Calculated properties

[LDA] ZrSi₇C₄Ge₄ [P3m1, #156]: density of states within about 0.4 eV of the Fermi energy = 0.306 states/eV per atom
[PET-OMat-S (machine-learned potential)] rutile germanium dioxide [P4₂/mnm, #136], under +2.25% shear between [110] and [001] (remark: without LO-TO splitting): maximum zone-center phonon frequency (no LO-TO splitting) = 782 cm-1 [experiment: unstrained GeO2 (rutile, P42/mnm): highest zone-centre phonon 870 cm⁻¹ (single crystal, nonpolarized backscattering Raman)]
[PET-OMat-S (machine-learned potential)] CuAu-ordered Ga₂PAs [P4̄m2, #115]: bulk modulus B = 66 GPa
[TPSS] MoPt2-type Ni₂V, external pressure of 4.5 GPa: calculated bandgap energy = 0.00 eV
[r2SCAN+D3(BJ)] indium gallium selenide InGaSe₂ [R3m, #160], external pressure of 6 GPa (remark: without LO-TO splitting): maximum zone-center phonon frequency (no LO-TO splitting) = 294 cm-1
[r2SCAN] zirconium nickel silicide ZrNiSi₂ [Pmc2₁, #26]: volume per atom = 15.0 A^3/atom
[PBE] indium phosphide (InP) [P6̄m2, #187]: longitudinal sound velocity vl (polycrystalline) = 4.092 km/s, transverse elastic wave velocity in the polycrystal = 1.974 km/s, Debye temperature (elastic) = 235.4 K [experiment: InP (F-43m): longitudinal speed of sound 5.13 km/s, Debye temperature 420 K; InP (zincblende, F-43m): transverse speed of sound 3.1 km/s (300 K)]
[PBE] zirconium tin oxide ZrSnO₄ [P2₁, #4]: ΔEf = -2.23 eV atom⁻¹